DFT results

Formula  Space group  System  Functional  Remark  ω_max(Γ) [1/cm]  expt.
TiW  Pm-3m, no. 221  -0.5% equibiaxial strain in (001)  GGA-PBEsol  without LO-TO splitting  251  -
MgSnO2  P4mm, no. 99  P = 2 GPa  PBEsol+U+D3(BJ)  without LO-TO splitting  609  -
MgSnO3  Pm-3m  -  GGA-PBEsol  without LO-TO splitting  783  -
In2GaTl2Sb5  Imm2, no. 44  -  MACE-MPA-0 (machine-learned potential)  without LO-TO splitting  184  -
beta′-AgZn  Pm-3m  -  PET-MAD-S 1.6 (machine-learned potential)  without LO-TO splitting  153  -
HgZn3Se4  P3m1, no. 156  lattice parameters set to HgZn3S4 values  GGA-PBEsol  without LO-TO splitting  286  -
TiGe  P63/mmc, no. 194  -  GGA-PBE  without LO-TO splitting  315  -
Bi2RuFeO6  P4/mmm, no. 123  -  CHGNet 0.3.0 (machine-learned potential)  without LO-TO splitting  665  -
SiO2  P3121  +3.6% biaxial strain in the (0001) plane  LDA  without LO-TO splitting  1156  unstrained SiO2 (P3221): highest zone-centre phonon = 1157 cm⁻¹ (1.5 K, infrared reflectivity fit)
α-Zr  P63/mmc, no. 194  -  vdW-DF  without LO-TO splitting  152  -
Au2CdSiSe4  I-4, no. 82  -  PET-MAD-S 1.6 (machine-learned potential)  without LO-TO splitting  365  -
CdSiCS  P3m1, no. 156  uniaxially strained by -1% along [0001]  GGA-PBE  without LO-TO splitting  613  -